formula  space group  case  method  remark  result  observed
magnesium germanium phosphide  I-42d  +2% (100) biaxial strain, out-of-plane dimension fixed  GGA-PBEsol  -  lowest ω_opt(Γ) (< 0 if imaginary) 105.0 1/cm  -
Cd3Zn3SeTe5  P3m1  [0001] axis strained uniaxially by +3%  r2SCANh  -  calculated minimum direct band gap 1.130 eV  -
GaAlNP  Pmc2_1  P = 9 GPa  r²SCAN  -  average volume per atom 14 Å³ per atom  -
Be2CuGaS4  I-42m  -  r²SCAN  -  lowest ω_opt(Γ) (< 0 if imaginary) 125.8 1/cm; ε∞ (isotropic average) 5.991; n∞ (orientational average) 2.448; optical birefringence (extraordinary minus ordinary) 0.021  -
BeCdSe2  Pmn2_1  -  PET-OMat-S (machine-learned potential)  -  polycrystalline shear modulus in the Voigt-Reuss-Hill approximation 25.50 GPa; isotropic Young's modulus in the Voigt–Reuss–Hill (VRH) scheme 66.08 GPa; largest normal-mode wavenumber at the simulation cell's Brillouin-zone center 500.5 1/cm; Poisson's ratio (Voigt–Reuss–Hill average) 0.296; vL (polycrystal) 4.157 km s⁻¹; S-wave velocity of the polycrystalline material 2.239 km s⁻¹  -
Ag2Cu2TiTe4  I-42m  (001) in-plane biaxial strain of +0.75%  HSE  -  calculated band gap 1.6 eV  -
ordered LiAl0.5Ga0.5I4  C2  [001] axis strained uniaxially by -0.75%  r²SCAN  -  longest center-to-vertex distance in the Li coordination polyhedron 2.790 angstrom; average transverse strain 0.175 %  -
MgPd2Cu  Fm-3m  -  DFT-LDA  without LO-TO splitting  highest Γ-point phonon frequency 304 1/cm  -
BaCaCdAs2  Cmc21  -  GW (G0W0 from r2SCAN)  -  calculated band gap 1.3 eV  -
ZrSb2  I4/mcm  -  HSEsol  -  N(E) within ~0.2 eV of EF 0.145 states/eV per atom  -
Li4SrAs2  R-3m  at the lattice parameters of Li4SrP2  GGA-PBEsol  -  calculated minimum direct band gap 1.483 eV  -
HHgCl3  P-1  at 1.5 GPa  r2SCAN+D4  -  average volume per atom 22 Å³ per atom  -
Ga4Pb  I4/m  at the lattice parameters of Al4Pb  r²SCAN  -  lowest ω_opt(Γ) (< 0 if imaginary) 51.42 1/cm  -
PbSnSSe  C2/m  -  SevenNet-0 (machine-learned potential)  -  enthalpy of formation -0.5 eV atom⁻¹  -
Cd2OS  I-42d  -  DSH  -  calculated band gap 1.7 eV  -
ZrTiNSe  R3m  on the lattice of ZrTiCSe  PBEsol+DMFT  -  largest long-lived d-shell local moment in the paramagnetic state 0.218 μ_B; largest unscreened (instantaneous) d-shell local moment 1.556 μ_B; quasiparticle mass renormalisation 1.211  -
Mg2SnS3O  Cm  +5.4% shear strain between [001] and [010]  GGA-PBEsol  without LO-TO splitting  highest Γ-point phonon frequency 555 1/cm  -
cupric oxide  P4_2/mmc  [001] axis strained uniaxially by +2.4%  r²SCAN  -  calculated band gap 0.0 eV  -
Rb4RhO4  C2/m  -  r²SCAN  -  lowest ω_opt(Γ) (< 0 if imaginary) 73.56 1/cm  -
ordered Cs0.5K0.5MgSb0.25P0.75  I4mm  -  PET-OMat-S (machine-learned potential)  without LO-TO splitting  highest Γ-point phonon frequency 327 1/cm  -
Li2H4O2BrI  Pmm2  -  GGA-PBEsol  -  lowest ω_opt(Γ) (< 0 if imaginary) 44.92 1/cm; ε∞ (isotropic average) 3.288; n∞ (orientational average) 1.813  -
LiMgSc2Pt2  P-1  -  rev-vdW-DF2  -  N(E) within ~0.4 eV of EF 0.615 states/eV per atom  -
arsenic triselenide  P-3m1  -  r2SCAN+D3(BJ)  -  average volume per atom 23 Å³ per atom  As2Se3 (P21/c): volume 25.62 Å³/atom (diffraction)
Cd2Be2SeTe3  P3m1  -  r²SCAN  -  enthalpy of formation -0.4 eV atom⁻¹  -
Pb6S5  C2/m  +1% biaxial strain in the (001) plane  PET-OMAD-S (machine-learned potential)  -  lowest ω_opt(Γ) (< 0 if imaginary) 26.89 1/cm  -
CePdAs  P6_3/mmc  -  HSE  -  calculated band gap 0.0 eV  -
HfZr2Rh  P4/mmm  -  SevenNet-0 (machine-learned potential)  -  enthalpy of formation -0.4 eV atom⁻¹  -
ordered Sn0.2Ge0.7Si0.1  Cm  -  LDA+SOC  doubtful: it includes the strain energy of another functional's geometry  enthalpy of formation 0.0 eV atom⁻¹  -
LiZr3  Pmmn  -  GGA-PBEsol  -  lowest ω_opt(Γ) (< 0 if imaginary) 43.85 1/cm  -
Nb2Co2GaSb  I-42d  -  PET-OMat-S (machine-learned potential)  -  average volume per atom 17 Å³ per atom  -
RhPdCuAl  F-43m  -  optB88-vdW  -  average volume per atom 14 Å³ per atom  -
HfTa2C3  P-3m1  -  GGA-PBEsol  -  K0 242 GPa  -